Computed values

At the r2SCAN+U level, CoSbF6 (space group R-3) shows a density of 4.25 g/cm³. At the r2SCAN meta-GGA level, orthorhombic LuMn₄GeP (space group Pmn2₁) shows a highest magnetic moment on any atom of 3.35 Bohr magnetons, a magnetisation μ_0M of 0.00 T and an abs(P(E_F)) of 0.0 %. According to PBEsol+DMFT at 600 K, paramagnetic, tetragonal Ac₂MnO₄ (space group I4/mmm) (double counting: following, kelvin: 600) has a paramagnetic bandgap E_g calculated with DMFT of 1.9 eV, a largest long-lived local moment along one axis in paramagnetic DMFT of 4.8 Bohr magnetons and a maximum instantaneous local moment along a single axis (DMFT) of 4.80 Bohr magnetons. According to r2SCAN meta-GGA, monoclinic NaTiVO₄ (space group P2₁/m) has an enthalpy of formation of -2.80 eV/atom. According to r2SCAN+rVV10, monoclinic Sr(OH)F·H₂O (space group Cm) has a density of 3.00 g/cm³, a ΔE vs. competing phases of 59 meV per atom and an energy of cohesion of 4.27 eV/atom. At the HSE06+D3 level, tetragonal VMoO₅ (space group P4/n) shows a highest magnetic moment on any atom of 0.66 Bohr magnetons, a magnetisation μ_0M of 0.00 T and a min(E_non-FM) − E_FM of -10 meV per magnetic atom. In the lab, it shows an ordered moment of 0.41 μB (for V, 2 K, neutron powder diffraction). According to r2SCAN meta-GGA, cubic Ra₂RuH₆ (space group Fm3̄m) has an average volume per atom of 15.6 Å^3/atom. According to r2SCAN+rVV10, tetragonal TiZn (space group P4/mmm) has a magnetic moment per atom of 0.00 μB/atom. According to r2SCAN meta-GGA, monoclinic K₄PbO₃ (space group Cc) (non-spin-polarized) has a calculated direct gap E_g^dir of 2.67 eV. According to DFT (PBE), tetragonal LaIrBe (space group P4/nmm) has a density of 8.67 g/cm³, a ΔE vs. competing phases of 60 meV per atom, an energy of cohesion of 5.61 eV/atom and a DOS at E_F of 0.89 per eV per atom. At the r2SCAN+U level, tetragonal Cs₃Co₂Fe₃O₁₀ (space group I4̄2d) shows an average volume per atom of 19.7 Å^3/atom. According to r2SCAN meta-GGA, trigonal Na₃Co₂AlO₆ (space group P3̄m1) has an enthalpy of formation of -1.99 eV/atom. At the r2SCAN meta-GGA level, hexagonal LaUOF₅ (space group P6̄m2) shows a density of 7.84 g/cm³ and an energy of cohesion of 6.22 eV/atom. At the r2SCAN+rVV10 level, monoclinic RbNa₃Pt₂C₄ (space group C2) shows an average volume per atom of 20.9 Å^3/atom. At the r2SCAN meta-GGA level, Li4BaS3 (space group I-42m) shows a magnetic moment per atom of 0.00 μB/atom. At the r2SCAN meta-GGA level, monoclinic Na₂CrMn₃P₃ (space group C2/c) shows a highest magnetic moment on any atom of 3.74 Bohr magnetons, a magnetisation μ_0M of 0.00 T and a min(E_non-FM) − E_FM of -318 meV per magnetic atom. At the r2SCAN meta-GGA level, cubic TiNiCuIn (space group F4̄3m) shows a compression modulus of 150 GPa. At the r2SCAN+rVV10 level, trigonal AsTeBr (space group P3m1) shows a magnetic moment per atom of 0.00 μB/atom. According to HSE06 hybrid DFT, beta-BiI (space group C2/m) has a calculated E_g of 1.25 eV. Experimentally, it has a band gap of 0.09 eV (ARPES). According to DFT (PBE), Li2(N3)Cl (space group Pmc21) has an enthalpy of formation of -0.69 eV/atom. At the r2SCAN meta-GGA level, orthorhombic SnRuSe (space group Pmn2₁) shows an enthalpy of formation of -0.33 eV/atom. At the r2SCAN+rVV10 level, tetragonal GdReO₄Br₂ (space group I4̄m2) shows an enthalpy of formation of -2.14 eV/atom. At the r2SCAN meta-GGA level, tetragonal VRuRhZn (space group P4/nmm) shows a magnetic moment per atom of 0.00 μB/atom. At the r2SCAN meta-GGA level, rhombohedral Pa₂OsAs (space group R3̄m) shows a rigidity modulus of 36 GPa and an elastic modulus of 98 GPa. At the r2SCANh level, monoclinic AgCuSiS₃ (space group P2₁) shows a calculated direct gap E_g^dir of 2.66 eV, a density of 4.23 g/cm³ and a ΔE vs. competing phases of 11 meV per atom. At the PBE force theorem level, cubic perovskite CaFeO₃ (transition: Curie) shows a θ_CW (magnetic force theorem) of 1150 K, a width of the magnon spectrum from force-theorem calculations of 341 meV and a spin-wave stiffness D from the magnetic force theorem of 319 meV Å². At the DFT (PBE) level, elpasolite K₂LiGaF₆ shows an enthalpy of formation of -2.84 eV/atom. According to r2SCAN+rVV10, Zn3AsI3 (space group Pm) has an average volume per atom of 30.4 Å^3/atom. According to r2SCAN+rVV10, trigonal LuAgTe₂ (space group P3̄m1) has an average volume per atom of 27.4 Å^3/atom. At the r2SCAN+U level, cubic NeFe₂F₆ (space group Fm3̄m) shows a calculated direct gap E_g^dir of 4.28 eV. According to r2SCAN meta-GGA, Mn3Ga2O8 (space group C2/m) has a highest magnetic moment on any atom of 3.21 Bohr magnetons, a magnetisation μ_0M of 0.00 T and a min(E_non-FM) − E_FM of -39 meV per magnetic atom. According to r2SCAN meta-GGA, Sc4Co7Ge6 (space group Im-3m) has an average volume per atom of 14.0 Å^3/atom.